| Compound | Space group | Case | Theory | Result | expt. |
|---|---|---|---|---|---|
| WSi | P4/nmm, tetragonal | - | MACE-MPA-0 (machine-learned potential) | formation energy -0.25 eV/atom | - |
| Bi2YInO6 | Pc, monoclinic | ε_biax = +2.4% in the (001) plane | DFT-PBEsol | electron effective mass 0.68 m_e | - |
| LuFe2O4 | R-3m, rhombohedral | - | CHGNet 0.3.0 (machine-learned potential) | volume 12.5 Å³/atom | volume 12.34 Å³/atom (diffraction) |
| MgAl10O16 | R3m, rhombohedral | ε_[1-100] = +0.8%, uniaxial | hybrid DFT (HSE06) | mean transverse strain -0.200 % | - |